Computed values

With PBEsol, we obtain for AuCu3Sn4 (C2/m) a volume of 19.4 Å³ per atom.
With PBE, we obtain for cubic rubidium lead triiodide (Pm-3m) (using the CsPbI3 cell parameters) a hole mass (harmonic mean over directions) of 0.149 m_e.
Calculations on Ca2FeMoBi4 (P-4m2) (external pressure of 3 GPa) with PBE yield a density of states within about 0.2 eV of the Fermi level of 0.598 states/eV per atom, a spin polarisation near the Fermi level of -15.79 % and a largest spin moment on one atom of 2.423 μB.
Calculations on PbHfO3 (P4mm) with PBEsol yield a formation energy of -2.63 eV per atom.
With MACE-MPA-0 (machine-learned potential), we obtain for Ba2SnTiO6 (Fm-3m) (+1% uniaxial strain along [001]) an energy relative to the unstrained cell of 0.866 meV/atom and a uniaxial stress, positive in tension of 1.991 GPa.
Calculations on a nanosheet of CuSnO2 (uniaxial strain of +2% parallel to the shortest primitive vector) with PBE yield a theoretical band gap of 0.00 eV.
With PBEsol, we obtain for γ-zirconium monohydride (P4_2/mmc) (external pressure of 12 GPa) a volume of 11.7 Å³ per atom. In experiments on ZrH (P42/mmc) at ambient pressure, the volume is 13.01 Å³/atom (diffraction).
Calculations on tin(II) sulfide (SnS) (Pnma) (-2.4% biaxial strain in (010), no Poisson relaxation) with PBE (remark: doubtful: the k-points may have missed a band edge, or a crossing of bands) yield a theoretical smallest direct gap of 0.865 eV. When unstrained SnS (Pnma) is measured, the smallest direct gap is 1.23 eV (20 K, photoreflectance).